W₂Ta₃C₅ in C2/m | DFT-PBEsol | E_form -0.34 eV/atom
Cd₃BeS₂Se₂ in P3m1, under biaxial strain of -0.5% in the (112̄0) plane | GLLB-SC | average electron effective mass 0.18 m₀
NbZrHfN₃ in I4mm, under biaxial strain of +2% in the (110) plane | rSCAN (remark: doubtful: the average over energy may be far from the value at the Fermi level itself, and can even change the other way) | density of electronic states g(E) within roughly 0.2 eV on either side of the Fermi level 0.324 states/eV per atom
TaLiO₃ in P4/mbm | PET-MAD-S 1.6 (machine-learned potential) | volume per atom 11.3 Å^3/atom; vs experiment: TaLiO3 (R3c): volume = 10.56 Å³/atom (diffraction)
SnSe₂, sheet, cell parameters taken from ZrSe₂ | PBE0@PBE | EA 4.62 eV
Al₂GaAs₃ in I4̄m2 | HSE06@PBE | calculated E_g 1.81 eV
Li2BiAsF12 in P-1, +0.5% uniaxial strain along [001] | DFT-PBE (remark: doubtful) | average electron effective mass 2.02 m₀
AlB₅N₆ in P6̄m2 | HSE06@PBE | calculated direct gap E_g,dir 5.247 eV
ZrCr3N4 in R-3m | DFT-PBE (remark: doubtful) | density of electronic states g(E) within roughly 0.2 eV on either side of the Fermi level 0.457 states/eV per atom | near-E_F spin polarization 35.81 % | maximum site-projected spin moment 2.679 μ_B
chalcopyrite CdSiAs₂ in I4̄2d | GLLB-SC | hole effective mass m_h* harmonically averaged over directions 0.160 m₀
Sb₆SeTe₈ in Cm, sheared by +2.4% between the [010] and [001] axes | PBE+D3(BJ) | total energy per atom referenced to zero strain 2.396 meV atom⁻¹ | shear stress component 1.022 GPa
AlInO₃ in I4/mcm | DFT-PBE (remark: without LO-TO splitting) | ω_max(Γ) 858 cm⁻¹
Ru2B3 in P63/mmc, +0.5% biaxial strain in the (0001) plane | PET-MAD-S 1.6 (machine-learned potential) | lowest optical phonon frequency at Γ (imaginary shown as negative) 106.5 cm⁻¹
AlCu₂Ag₂ in Immm, under biaxial strain of +2.4% in the (100) plane | DFT-r2SCAN | lattice parameter a 2.754 Å | lattice constant b 3.766 Å | c 14.29 Å | ρ 8.285 g/cm3 | average nearest-neighbour interatomic distance 2.672 Å | shortest center-to-vertex distance in the Al coordination polyhedron 2.754 Å
ordered InAs₀.₅P₀.₅ in P4̄m2, -2% axial strain in the [001] direction | DFT-PBE (remark: without LO-TO splitting) | ω_max(Γ) 282 cm⁻¹
HgZnTe2 in R3m | Stillinger-Weber (force field) | shear modulus (VRH average) 17.08 GPa | modulus of elasticity (Hill average) 45.81 GPa | single-crystal elastic constant C11 78.10 GPa | single-crystal elastic constant C12 38.28 GPa | single-crystal elastic constant C13 32.93 GPa | single-crystal elastic constant C33 69.39 GPa